Computed values

r2SCAN meta-GGA predicts that α-Zr (P63/mmc) has an average Bader charge of Zr of 0.01 e. r2SCAN meta-GGA predicts that amorphous iron-zirconium-silicon (77 at.% Fe, 11 at.% Zr and 12 at.% Si) (remark: a learned potential made the glass; the density missed its lab check) has a Young's modulus (Y) of 118.766 GPa, a mean coordination by solid-angle shells of 12.375 and a mean bond length by solid-angle shells of 2.648 Å. PBE, Reuss's bound, as under hydrostatic pressure predicts that α-germanium telluride has a bulk modulus B of 29 GPa. In the lab, it shows a bulk modulus of 35 GPa (synchrotron powder XRD in a diamond anvil cell). r2SCAN meta-GGA gives Sc$_5$Au$_3$ (P6$_3$/mcm) a principal EFG component V$_{zz}$ at the Au site of 14.8 ×10²¹ V/m², an EFG asymmetry parameter η at the Au site of 0.55, a magnitude of C$_Q$(Au) of 195 MHz and a highest pure quadrupole resonance frequency of gold of 102 MHz. r2SCAN meta-GGA predicts that Mg$_3$Si$_9$B$_{36}$C (R3m) (at 600 K) has a cutoff frequency for 50% of the phonon heat transport of 310 1/cm and a cutoff frequency for 90% of the phonon heat transport of 560 1/cm. r2SCAN meta-GGA predicts that Ca3LaIn4 (R-3m) has a width of the hyperbolic frequency range of 0.00 eV. r2SCAN meta-GGA predicts that CoPdTe$_6$ (P-1) has a NN Co–Te separation of 2.54 Å and a NN Pd–Te separation of 2.71 Å. r2SCAN meta-GGA predicts that ThCr2Si2-type SrCo$_2$Si$_2$ (I4/mmm) has a linear thermal expansion coefficient α$_a$ at room temperature of 10.1 ppm/°C, a linear thermal expansion coefficient α$_b$ at room temperature of 10.1 ppm/°C and a lattice thermal expansion coefficient (1/c)(dc/dT) at room temperature of 9.1 ppm/°C. r²SCAN with spin–orbit coupling predicts that Y$_3$Fe$_7$Co$_2$ (R-3m) has a magnetocrystalline anisotropy constant of -0.095 MJ/m³ and a magnetocrystalline anisotropy energy of -0.012 meV per magnetic atom. r2SCAN meta-GGA gives Ba6CuAg (P-31c) a total DOS at the Fermi energy of 0.68 per eV per atom and a band value of the electronic specific heat coefficient of 12.72 mJ/(mol K²). r²SCAN with HSE06 band edges predicts that Si$_{\mathrm{V}}$ in α-zinc pyrovanadate (in the growth that favours it most) has a formation energy with the Fermi level at midgap of 1.30 eV. G0W0 and the Bethe-Salpeter equation, for the lowest exciton, which may be dark or indirect gives cesium metavanadate (CsVO$_3$) (Pbcm) (on the r2SCAN structure) a theoretical optical bandgap of 3.23 eV. When it is measured, the optical gap is 3.4 eV (approximate absorption edge). r²SCAN with spin–orbit coupling gives TiZnAl (Imma) an orbital magnetic moment of titanium with spins along [0 1 −0.57] of -0.016 Bohr magnetons and a Ti orbital magnetic moment (spin quantization axis along a) of -0.011 Bohr magnetons. r²SCAN with spin–orbit coupling predicts that ZrCuSiP (P4/nmm) (remark: The undoped crystal's own electrons and holes change the coefficient by 10 μV/K or more up to 10²¹ per cm³ at 300 K, up to 10²¹ at 600 K and up to 10²¹ at 900 K, and the second set's often at heavier doping and lower temperature too. Those values, of which some even have their sign reversed, hang on the overlap, and on giving electrons and holes the same relaxation time. r2SCAN can close a real gap. HSE06 gives these bands no gap) has an undoped Seebeck coefficient at room temperature in the density-of-states scattering model of 3 μV K⁻¹, an undoped Seebeck coefficient at 600 K in the density-of-states scattering model of 5 μV K⁻¹ and an undoped Seebeck coefficient at 900 K in the density-of-states scattering model of 5 μV K⁻¹. r²SCAN+rVV10 shifted to the HSE06 gap predicts that C16H12N8S2 (P-1) has an Abbe number of 4.8. r2SCAN meta-GGA predicts that the Mössbauer hyperfine parameters of 193Ir in BaIr$_2$PdGa$_4$ (R-3m) has a quadrupole splitting ΔE$_Q$ of Ir of 0.31 mm/s, a principal EFG component V$_{zz}$ at the Ir site of 2.02 ×10²¹ V/m² and an EFG asymmetry parameter η at the Ir site of 0.00.